crystal  space group  case  expt.  functional  remark  result
cubic SrMoO3  Pm-3m  -  Debye temperature = 510 K (polycrystal, 89% dense, from elastic constants, ultrasonic pulse-echo sound speeds)  SevenNet-0 (machine-learned potential)  -  polycrystalline longitudinal elastic wave velocity v<sub>l</sub> 5.728 km s⁻¹; polycrystalline transverse sound velocity 2.036 km s⁻¹; θ<sub>D</sub> from elastic constants 288.6 K
MgI2  -  sheet  -  PBEsol  -  calculated minimum vertical band gap 4.083 eV
lithium cobalt chloride Li<sub>2</sub>CoCl<sub>4</sub>  Cmmm, No. 65  under uniaxial strain of +1% in the [010] direction  unstrained Li2CoCl4 (low temperature orthorhombic, Cmmm): ordered moment = 2.19 μB (for Co, 3.5 K, neutron powder diffraction)  PBEsol  -  max. atomic spin moment m<sub>s</sub> 2.464 μ_B; strain energy per atom -0.768 meV per atom; σ<sub>uniaxial</sub> (tensile > 0) -0.252 GPa
intermetallic Fe<sub>3</sub>CoPdNi  Amm2, No. 38  under uniaxial strain of -0.75% in the [001] direction  -  PBEsol  -  a 3.575 Å; cell parameter along the b axis 3.651 Å; c 10.67 Å; mass per unit volume 9.339 g/cm3; average nearest-neighbor distance 2.480 Å; shortest bond length from Pd to its first coordination sphere 2.555 Å
intermetallic NiAg  P4/mmm, No. 123  using the NiCu cell parameters  -  RPBE  doubtful  mean density of states in a window of roughly ±0.2 eV centred on E<sub>F</sub> 0.896 states/eV per atom; spin polarisation near the Fermi level -25.80 %
molybdenum carbide Mo<sub>6</sub>C<sub>5</sub>  C2/m, No. 12  -  -  LAK  -  mean density of states in a window of roughly ±0.4 eV centred on E<sub>F</sub> 0.583 states/eV per atom
PbSnPAs  R3m, No. 160  -  -  revPBE+D3(BJ)  -  electron effective mass m* 0.37 m_0
indium gallium aluminum antimonide In<sub>2</sub>GaAlSb<sub>4</sub>  Pmm2, No. 25  uniaxial ε_[010] = +3%, ε<sub>⊥</sub> = 0  -  r2SCAN  -  strain energy per atom 7.640 meV per atom; σ<sub>uniaxial</sub> (tensile > 0) 2.481 GPa
Mg<sub>4</sub>Sn<sub>3</sub>SiAs<sub>8</sub>  P3m1, No. 156  -  -  PBE+rVV10L  -  mean density of states in a window of roughly ±0.4 eV centred on E<sub>F</sub> 0.176 states/eV per atom
MgCdTe2  P-4m2  +2.4% uniaxial strain along [001], other dimensions held  -  SevenNet-l3i5 (machine-learned potential)  -  frequency of the lowest Γ-point optical mode (negative values denote imaginary frequencies) 39.33 cm⁻¹
LiNbO<sub>3</sub> (lithium metaniobate)  C2/m, No. 12  under uniaxial strain of +0.8% in the [100] direction  -  PBEsol  -  longest Li–X distance (X = first-shell neighbor) 2.087 Å; average transverse strain -0.132 %
strontium zirconium titanium oxide Sr<sub>2</sub>ZrTiO<sub>6</sub>  I4/m, No. 87  -  -  HSE06  -  calculated minimum vertical band gap 4.285 eV
HfN  F-43m  +1.2% biaxial strain in the (001) plane  unstrained HfN (Fm-3m): density = 14 g/cm³  PBEsol  -  mass per unit volume 10.96 g/cm3; average nearest-neighbor distance 2.116 Å; shortest bond length from Hf to its first coordination sphere 2.116 Å; longest Hf–X distance (X = first-shell neighbor) 2.116 Å; out-of-plane strain ε<sub>⊥</sub> for the (001) orientation -1.212 %
2H-aluminum monophosphide  -  -  AlP (F-43m): band gap = 2.49 eV (300 K, indirect)  WC  -  calculated energy gap 1.84 eV
K2HfCl6  Fm-3m  -  -  PBE  -  cell volume per atom 29.7 A^3/atom
Sn<sub>2</sub>GeSiO<sub>8</sub>  Cmmm, No. 65  -  -  PBE  -  electron effective mass m* 0.21 m_0
L10 PtPd  P4/mmm  -1% biaxial strain in the (001) plane  -  EAM (force field)  -  frequency of the lowest Γ-point optical mode (negative values denote imaginary frequencies) 121.7 cm⁻¹
InGaZnO<sub>4</sub> (indium gallium zinc oxide)  R3m, No. 160  -  -  optB88-vdW  doubtful: it includes the strain energy of another functional's geometry  heat of formation -1.87 eV per atom
TiMo<sub>3</sub>Se<sub>3</sub>Te<sub>5</sub>  P3m1, No. 156  under biaxial strain of +3% in the (0001) plane  -  rev-vdW-DF2  -  a 3.592 Å; c 26.64 Å; mass per unit volume 6.753 g/cm3; average nearest-neighbor distance 2.669 Å; shortest bond length from Mo to its first coordination sphere 2.592 Å; longest Mo–X distance (X = first-shell neighbor) 2.760 Å
Mg3Cu5O8  Pm  -  -  PBEsol  doubtful: it includes the strain energy of another functional's geometry  heat of formation -1.26 eV per atom
HfZrO4  I-4m2  -  -  PBE  -  cell volume per atom 14.4 A^3/atom
CdSiAs<sub>2</sub> (cadmium silicon diarsenide)  P3m1, No. 156  -  -  r2SCAN  -  mean density of states in a window of roughly ±0.2 eV centred on E<sub>F</sub> 0.336 states/eV per atom; Fermi velocity averaged over the Fermi surface 3.726 10⁵ m/s
RbLi6BiO6  R-3m  -  -  PBE  -  C13 36.07 GPa; C33 171.4 GPa; C44 47.15 GPa; ν (Hill average) 0.250; polycrystalline longitudinal elastic wave velocity v<sub>l</sub> 5.594 km s⁻¹; polycrystalline transverse sound velocity 3.229 km s⁻¹
Ge<sub>5</sub>HfN<sub>8</sub>  R-3m, No. 166  -  -  mBJ  -  electron effective mass m* 0.22 m_0